Simulation summary

Calculations on a neutral H interstitial in Mg2Ru2P in C2/m (30-atom cell) with r2SCAN yield a density of states within about 0.4 eV of the Fermi level of 0.333 states/eV per atom.

Calculations on a (001)-oriented CoPt surface in P4/nmm (7.2 Å film) with PBEsol (remark: doubtful) yield a net moment of 1.1 μB per atom.

Calculations on a gallium-for-silicon substitution (Ga_Si) in FeSi in Pm3̄m (1 in 16) with r²SCAN+rVV10 yield a density of states within about 0.4 eV of the Fermi level of 0.151 states/eV per atom.

With MS-B86bl, we obtain for a neutral Li interstitial in In4As3Sb in Pmm2 (32-atom cell) a calculated gap between filled and empty levels of 0.000 eV.

Calculations on a (110)-oriented CrNNb surface in P4/nmm (4.2 Å film) with r2SCAN yield a surface energy of 2.2 J/m².

Calculations on a (101)-oriented Hf₃InZn₂ surface in P4/mmm (11.7 Å film) with PBEsol yield a surface energy of 1.9 J/m².

Calculations on a neutral Y vacancy (next to 4 Ge and 8 Zn) in Y2Zn3Ge in Fmmm (36-atom cell, from the pure elements) with r²SCAN+rVV10 (remark: doubtful: it includes the strain energy of another functional's geometry) yield a defect formation energy of 3.5 eV.

Calculations on Cd4HgTe5 in I-4m2 with PBEsol yield a mean electron mass of 0.03 electron masses.

With PBEsol, we obtain for a (112̄0)-oriented C₄MoTi₂V surface in R3m (7.5 Å film) a density of states within about 0.2 eV of the Fermi level of 0.426 states/eV per atom.

Calculations on Bi substituting for Sn (site 3 of 4) in SnSi2 in Pm (1 in 8) with r2SCAN yield a lattice constant a of 7.195 Å, a lattice constant b of 4.134 Å, a lattice constant c of 9.992 Å, a mean distance from the doped site to its 4 nearest neighbours of 2.755 Å and a change in volume per atom of 0.907 %.

Calculations on a (110)-oriented post-perovskite MgO₃Si surface (5.2 Å film) with r2SCAN yield an ionization potential of 7.1 eV.

Calculations on a phosphorus-for-sulfur substitution (P_S) (6-fold site) in AgBi₂FS₃ in P2₁/m (1 in 12) with r2SCAN yield a substitution energy of 1.7 eV.

With MACE-MPA-0 (machine-learned potential), we obtain for Cd₂La₄O₄PSb₃Zn₂ in Fmm2 a volume of 22 Å³ per atom.

With PET-OMAD-S (machine-learned potential), we obtain for GeMgPdPt in F4̄3m a lowest optical phonon at the zone centre (negative if imaginary) of 80.10 cm⁻¹.

With r2SCAN, we obtain for a (010)-oriented CrN₃Zr₂ surface in Immm (9.0 Å film) a net moment of 0.4 μB per atom.

With HSE06, we obtain for a silicon-for-aluminum substitution (Si_Al) (site 1 of 2) in Al₂As₃In₄P₃ in P3m1 (1 in 8) (remark: doubtful) a calculated widest gap near the Fermi level of 0.514 eV, a net spin moment of the cell of 0.000 μB and a largest spin moment on one atom of 0.000 μB.

Calculations on a (10-11) film of MgSnP (about 8 Å thick (on the ordered crystal's own axes)) with HSE06 yield a density of states within about 0.2 eV of the Fermi level of 0.339 states/eV per atom.

With rev-vdW-DF2, we obtain for a chlorine-for-oxygen substitution (Cl_O) in O₆Ru₂Sr in P3̄1m (1 in 18) (remark: doubtful: it includes the strain energy of another functional's geometry) a substitution energy of 1.3 eV.

With PBEsol, we obtain for Mo substituting for La in LaTaO4 in Cmc21 (1 in 4) a lattice constant a of 3.838 Å, a lattice constant b of 14.97 Å, a lattice constant c of 5.475 Å, a mean distance from the doped site to its 9 nearest neighbours of 2.573 Å and a change in volume per atom of -2.886 %.

With HISS, we obtain for a (100)-oriented KCO₂H surface in Cmcm (8.8 Å film) (remark: doubtful: it includes the strain energy of another functional's geometry) a surface energy of 0.3 J/m².

Calculations on a (111) film of Y2Ni6B (about 9 Å thick (on the ordered crystal's own axes), with La for the outermost Y) with HSE12 yield a work function of 2.9 eV.

Calculations on In2AsSb in P4/nmm with HSE06 (remark: doubtful) yield a density of states within about 0.2 eV of the Fermi level of 0.297 states/eV per atom.

Calculations on a neutral vacancy on the oxygen sublattice (V_O) (site 2 of 4) in ordered Ta₀.₅Nb₀.₅O₂ in I4₁ (24-atom cell) with HSE06 yield a calculated widest gap near the Fermi level of 0.882 eV and a calculated gap between filled and empty levels of 0.882 eV.

With HSE06, we obtain for F substituting for O in NiC4N2H8O4 in C2/m (1 in 8) a calculated gap between filled and empty levels of 2.208 eV, a net spin moment of the cell of 5 μB and a largest spin moment on one atom of 1.711 μB.

Calculations on a palladium-for-nickel substitution (Pd_Ni) in Ni₃Si₂Zn in P6/mmm (1 in 18) with PBEsol yield a substitution energy of 0.2 eV.

Calculations on beta-O₃Te with r2SCAN yield a lattice constant a of 4.936 Å, a lattice constant c of 13.06 Å, a density of 6.349 g/cm³, a mean distance to the nearest neighbour of 1.914 Å and a mean distance from Te to its 6 nearest neighbours of 1.914 Å. Experiment gives it a = 4.9, c = 13.02 Å (powder X-ray diffraction) and a density of 5.07 g/cm³.

Calculations on a lead-for-tin substitution (Pb_Sn) (site 1 of 2) in GeSi₁₁Sn₂ in Cm (1 in 6) with OFR2 (remark: doubtful: it includes the strain energy of another functional's geometry) yield a substitution energy of 0.8 eV.

With N12, we obtain for a neutral vacancy on the cadmium sublattice (V_Cd) in CdCu₂Yb₅ in I4/mcm (32-atom cell) (remark: doubtful) a density of states within about 0.4 eV of the Fermi level of 0.611 states/eV per atom.

Calculations on a (101)-oriented In₅IrRh₄ surface in P4/mmm (12.2 Å film) with r2SCAN yield a density of states within about 0.2 eV of the Fermi level of 0.460 states/eV per atom.

Calculations on Mo₉NbTa₂ in Immm with optPBE-vdW yield a calculated band gap of 0.0 eV.

Calculations on a neutral Mg-on-Y antisite in Mg3Y3IrAgCu in P3 (27-atom cell) with AM05 yield a density of states within about 0.4 eV of the Fermi level of 0.701 states/eV per atom.

Calculations on a (010)-oriented Co₂CuPt₂ surface in Imm2 (5.4 Å film) with HISS yield a net moment of 1.0 μB per atom.